Computed values

crystal  space group  case  theory  remark  result  experiment
h-BN  -  +1.2% equibiaxial strain in (0001)  rev-vdW-DF2  -  lattice constant a 2.540 Å; lattice constant c 6.561 Å; density 2.248 g/cm³; mean distance to the nearest neighbour 1.467 Å; shortest distance from B to its first shell of neighbours 1.467 Å; longest distance from B to its first shell of neighbours 1.467 Å  unstrained BN (h-BN, P63/mmc): a = 2.504, c = 6.66 Å (298 K, X-ray structural analysis); unstrained BN (layered, graphite-like, P63/mmc): density = 2.25 g/cm³
ordered Sn₀.₅Si₀.₅O₂  Cmmm  (010) biaxial strain, ε_∥ = +1.5%, ε_⊥ = 0  GGA-PBEsol  -  mean distance to the nearest neighbour 1.865 Å; shortest distance from Sn to its first shell of neighbours 2.050 Å; longest distance from Sn to its first shell of neighbours 2.081 Å  -
Y₄PTe₃  Pm3̄m  -  PET-MAD-S 1.6 (machine-learned potential)  -  shear modulus (Hill average) 27.26 GPa; Young's modulus (Hill average) 71.85 GPa; elastic constant C11 159.7 GPa; elastic constant C12 18.68 GPa; elastic constant C44 12.60 GPa  -
Co2PdPtCu4  P4mm  -  EAM (force field)  without LO-TO splitting  highest zone-center phonon frequency 271 cm⁻¹  -
NbBa₂InO₆  P4/mmm  -  r2SCAN meta-GGA  -  volume 14.5 Å³ per atom  -
ScGaN2  Imma  -  DFT-LDA  doubtful: it includes the strain energy of another functional's geometry  formation energy -1.32 eV per atom  -
Mg4Se3S5  P1  -  DFT-LDA  -  formation energy -0.88 eV per atom  -
ordered Zr₀.₂₅Ti₀.₇₅Si  Pmmm  -  SevenNet-l3i5 (machine-learned potential)  -  volume 15.7 Å³ per atom  -
CoRh3  Cmmm  on the lattice of CoCu3  vdW-DF-C09  -  density of states within about 0.2 eV of the Fermi level 1.653 states/eV per atom; mean Fermi velocity 3.077 10⁵ m/s; spin polarisation near the Fermi level -32.19 %; largest spin moment on one atom 1.337 μB  -
Ni₄Cu₃MgO₈  R3̄m  -  PBE+U  -  net magnetic moment 0.31 μB per atom  -
Nb₄Se₃  R3̄m  -  GGA-PBE  -  formation energy -0.23 eV per atom  -
K₃SbS₃  R3c  -  r2SCAN+D4  doubtful: it includes the strain energy of another functional's geometry  formation energy -1.17 eV per atom  -
SnZnN₂  R3m  -  MACE-MPA-0 (machine-learned potential)  without LO-TO splitting  highest zone-center phonon frequency 605 cm⁻¹  -
GaN  -  -1.5% [0001] uniaxial strain  r2SCAN meta-GGA  -  volume 11.3 Å³ per atom  unstrained GaN (P63mc): volume = 11.52 Å³/atom (diffraction)
Bi₄Ni₃  C2/m  +3% equibiaxial strain in (001)  SevenNet-l3i5 (machine-learned potential)  -  volume 21.6 Å³ per atom  -
NbScN₂O  Cmmm  -  GW (G0W0 from PBE)  -  computed smallest direct gap 2.532 eV  -